Q: What does RPBE give for Heusler Co2TiAl (space group Fm-3m, #225)?
A: The V/N is 13 Å³/atom.

Task: estimate the HSE06+D3 result for Cu1 Li1 O4 V1 (space group Imma, #74).
Answer: calculated bandgap energy 3.3 eV
Experiment gives it an optical gap of 2.15 eV (single crystal, along b, ellipsometry on cooling).

Q: What does SCAN give for B4 Be4 Na2 O11 (space group P1, #1)?
A: The a is 8.818 angstrom, the lattice parameter b is 12.678 angstrom, the unit-cell edge length c is 15.190 angstrom, the α is 89.99 °, the lattice angle β is 89.98 ° and the unit-cell parameter γ is 69.56 °.

Task: estimate the revPBE result for PtHg2 (space group P4/mmm).
Answer: formation enthalpy 0.1 eV/atom
Experimentally, PtHg2 (P4/mmm) has a formation enthalpy of -5.5 kcal/mol.

Q: What does HSE06 give for Cu1 O4 S1 (space group Pnma, #62)?
A: The formation enthalpy is -1.2 eV/atom.
As measured, it has a formation enthalpy of -771.4 kJ/mol (298 K).

Q: What does r2SCAN+D4 give for SrGa2O4 (space group P21/c)?
A: The low-frequency dielectric constant is 10.
Measurements on it find a static permittivity of 9.2 (ceramic, microwave frequency, sintered at 1275 C).

Q: What does HSE06+D3 give for cubic SrGeO3?
A: The low-frequency dielectric constant is 18.
When it is measured, the static permittivity is 100 (perovskite, approximate, powder compact, capacitance at 100 kHz, decompressed high-pressure phase, far-IR reflectivity and capacitance).

Task: estimate the revTPSS result for L12 TiRh3.
Answer: formation enthalpy -0.6 eV/atom

Q: What does SCAN give for Ba(IO3)2·H2O (space group C2/c)?
A: The formation enthalpy is -1.2 eV/atom.
When it is measured, the formation enthalpy is -1337 kJ/mol for Ba(IO3)2(H2O), or -1.155 eV/atom (monoclinic, 298 K).

Q: What does r2SCAN+U give for monoclinic WO2 (space group P21/c)?
A: The spin magnetic moment of W is 0.70 μB.

Q: What does PET-OMat (a learned potential that was trained on PBE), at its own relaxed structure and not DFT's give for O3 Rh2 (space group R-3c, #167)?
A: The V/N is 11 Å³/atom.

Task: estimate the r2SCAN result for Cr1 Cu1 O2 (space group R-3m, #166).
Answer: a 2.959 angstrom and unit-cell edge length c 17.124 angstrom
As measured, it has a = 2.97, c = 17.09 Å (3-layer polytype, powder).

Task: estimate the revTPSS result for Mg3 N4 Si1 Sr1 (space group I41/a, #88).
Answer: a 11.556 angstrom and unit-cell edge length c 13.602 angstrom
Experimentally, it has a = 11.495, c = 13.512 Å (293 K, diffraction).

Task: estimate the vdW-DF-cx result for eta-TiNi3.
Answer: shear modulus of a randomly oriented polycrystal 108 GPa, Young's modulus of a randomly oriented polycrystal 276 GPa, Poisson coefficient ν in the isotropic approximation 0.284, C11 369 GPa, C12 146 GPa and C13 123 GPa

Task: estimate the BEEF-vdW result for chalcopyrite CuAlS2.
Answer: C33 108 GPa, C44 47.7 GPa and C66 47.1 GPa

Q: What does BLYP give for CuF (space group F-43m)?
A: The a is 4.948 angstrom.

Q: What does vdW-DF3-opt2 give for Al1 O8 Te2 V1 (space group P21/c, #14)?
A: The formation enthalpy is -2.0 eV/atom.

Q: What does HSE06 give for rocksalt BaO (at the r2SCAN geometry) (remark: on the structure from r²SCAN)?
A: The high-frequency relative permittivity is 3.67.
Experimentally, BaO (Fm-3m) has an electronic permittivity of 3.9 (from n squared).

Task: estimate the PBE+D3 result for Ge1 P4 Rb4 S12 (space group C2/c, #15).
Answer: V/N 27 Å³/atom
Measurements on it find a volume of 27.35 Å³/atom (293 K, diffraction).

Task: estimate the revTPSS result for Cu (space group Fm-3m).
Answer: V/N 11 Å³/atom
Experiment gives it a volume of 11.58 Å³/atom (diffraction).

Task: estimate the r2SCAN0 result for LaPdBi (space group F-43m).
Answer: a 6.899 angstrom
Measurements on it find a = 6.82 Å.

Q: What does G₀W₀@r2SCAN give for Cl1 Cr1 O1 (space group Pmmn, #59) (at the r2SCAN+U+rVV10 geometry)?
A: The calculated bandgap energy is 3.1 eV.
In experiments on it, the band gap is 3.2 eV.

Task: estimate the PBE0 result for NiTa2O6 (space group P42/mnm).
Answer: formation enthalpy -2.7 eV/atom

Q: What does revPBE give for cubic KMnF3?
A: The formation enthalpy is -2.5 eV/atom.